DFT results

With r2SCAN, we obtain for Hf3Si2 [P4/mbm] (-1% biaxial strain in the (110) plane) a lattice constant a of 6.988 Å, a lattice constant c of 3.625 Å, a density of 11.10 g/cm3, an average nearest-neighbor distance ⟨dNN⟩ of 2.609 Å, a minimum first-shell distance around Hf of 2.691 Å and a first-shell Hf bond distance (max.) of 2.783 Å. Experimentally, unstrained Hf3Si2 (P4/mbm) has a = 6.988, c = 3.675 Å (X-ray diffraction). Experimentally, unstrained Hf3Si2 (U3Si2 type, P4/mbm) has a density of 10.92 g/cm³.